| Formula | Space group | System | Theory | Remark | Result | experiment |
|---|---|---|---|---|---|---|
| rhombohedral Sb | R-3m | - | MACE-MPA-0 (machine-learned potential) | - | volume 32 Å³/atom | volume 30.20 Å³/atom (diffraction) |
| GeSi2N4 | P21/m | - | PBE | - | energy of formation -0.7 eV/atom | - |
| AlIn2N3 | P-3m1 | on the lattice of AlSc2N3 | PBE | without LO-TO splitting | top optical phonon 660 cm-1 | - |
| Ba2SrHf3O9 | Amm2 | on the lattice of Ba2SrTi3O9 | TPSS | - | calculated band gap 3.9 eV | - |
| ordered W0.5Mo0.5S2 | P-6m2 | - | optB88-vdW | - | lowest optical phonon at the zone centre (negative if imaginary) 27.49 cm⁻¹ | - |
| KBa4Sb3O | I4/mcm | (010)-plane biaxial strain: -1.5% | PBE | - | energy relative to the unstrained cell 2.720 meV/atom; mean in-plane stress, positive in tension -0.795 GPa | - |
| ordered Ge0.125Si0.875 | Pm | -2.4% axial strain in the [001] direction | GFN1-xTB (tight binding) | - | calculated band gap 0.2 eV | - |
| PdPtSi2 | P21/m | - | PBE | - | mean distance from the Pt site to its 10 nearest neighbours 2.688 Å | - |
| Ca2Cr2GeO7 | P-421m | - | r²SCAN | - | calculated gap between filled and empty bands at the mesh's k-points, which can be wider than the band gap (0 if under 0.1 eV) 0.85 eV | - |
| Li4In2GaSb | R-3m | - | MACE-MPA-0 (machine-learned potential) | - | energy of formation -0.3 eV/atom | - |
| cubic diamond (carbon) | - | (001)-plane biaxial strain: -0.5% | PBE+D4 | - | volume 6 Å³/atom | unstrained C (Fd-3m): volume 5.67 Å³/atom (diffraction) |
| cubic perovskite strontium stannate | - | under 7.5 GPa | PBE | - | mean electron mass 0.21 m_e | - |
| PbB2SnO6 | R-3 | - | PBEsol | - | volume 12 Å³/atom | - |
| Li2TaNbO6 | R-3 | - | PBEsol | - | bulk modulus 149 GPa | - |
| Li2Ni3NbO8 | P63mc | (0001)-plane biaxial strain: -1.5% | PBE | - | strain normal to the (0001) plane 1.325 % | - |
| HfNiSi | F-43m | -2.25% biaxial strain in the (001) plane, other dimensions held | PET-OMat-S (machine-learned potential) | without LO-TO splitting | top optical phonon 340 cm-1 | - |
| Zr2SSe3 | P3m1 | - | MACE-MPA-0+D3(BJ) (machine-learned potential) | - | elastic constant C44 8.81 GPa | - |
| PbZn2SeTe2 | Imm2 | - | LDA | - | volume 31 Å³/atom | - |
| Sn2CSi | P3m1 | - | LAK | doubtful: it includes the strain energy of another functional's geometry | energy of formation 0.7 eV/atom | - |
| LiMn4Co3O12 | Im-3 | - | PBE+U | - | lattice constant a 7.338 Å | - |
| MoW2S9 | Cmmm | under 4 GPa | GFN1-xTB (tight binding) | - | density of states within about 0.4 eV of the Fermi level 0.302 states/eV per atom | - |
| Ba3Ti2SnO9 | Cmmm | shear strain of +2.25% between the [010] and [100] directions | r²SCAN | doubtful | hole mass (harmonic mean over directions) 1.255 m_e | - |
| HfTi2IrSi4 | Pm | +2.4% biaxial strain in the (001) plane | PBEsol | - | density of states within about 0.2 eV of the Fermi level 0.505 states/eV per atom | - |
| YGaAl2O6 | Pm | - | SevenNet-0 (machine-learned potential) | - | volume 12 Å³/atom | - |